Simulation summary

Rh₃Bi₂S₂ (I2₁3) was studied in r2SCAN, where its shortest Rh–S distance equals 2.30 Å and its shortest Rh–Bi distance equals 2.83 Å.
Hf8MnPt2 (C2/m) was studied in r2SCAN, where its mean atomic volume equals 20 Å³ per atom.
Within r2SCAN, MgTa₂Rh₃Sb₃ (Cc) is found to have a valence-band hole effective mass at an angle of 2° to c of 0.70 m0, a mh* along b of 3.1 m0 and an effective mass of holes at 2° to the bc-plane normal of 9.3 m0.
Within r2SCAN, Tl2MgRh3F12 (R-3m) is found to have a ⟨q_Bader⟩(Tl) of 0.91 e, a ⟨q_Bader⟩(Mg) of 1.80 e, a ⟨q_Bader⟩(Rh) of 1.56 e and a ⟨q_Bader⟩(F) of -0.69 e.
Within r2SCAN+rVV10, Bi₂Po₂Se (R3̄m) is found to have a VB1–VB2 splitting of 0.58 eV.
Within r2SCAN, Ti₂Rh₂Zn₃ (C2/m) is found to have a color coordinate L* of 77, a redness (a*) of -2, a CIE b* of 5 and a C* (CIELAB color) of 5.
Within r2SCAN, PbBiO2Cl (Cmcm) is found to have a r²SCAN energy gap without spin-orbit interaction of 2.57 eV. When PbBiO2Cl (Cmcm) is measured, the optical gap is 2.45 eV (at an unstated temperature, by diffuse reflectance, on a powder).
Within r2SCAN + spin-orbit coupling, KCu2NbS4 (Ama2) is found to have an energy separation of the spin-split valence bands of 0.00 meV and a conduction-band spin splitting Δc of 0.00 meV.
Within r2SCAN, BaPtH₆ (R3̄m) is found to have a conduction-band effective mass parallel to the ab plane of 0.45 m0 and a c-axis electron effective mass of 0.50 m0.
Within r2SCAN+rVV10, Mn₂TiSe₃ (Pm) is found to have a Mn 3d PDOS at EF (states/eV/Mn atom) of 0.23, a Ti 3d PDOS at EF (states/eV/Ti atom) of 1.14 and a Se 4p PDOS at EF (states/eV/Se atom) of 0.10.
Ag₂MnGeTe₄ (I4̄2m) was studied in r2SCAN+rVV10, where its in-plane (ab) hole effective mass equals 0.80 m0 and its mh* along c equals 0.77 m0.
Within r2SCAN, TiRu6Ga5 (Cmmm) is found to have a ΔHf of -0.5 eV per atom.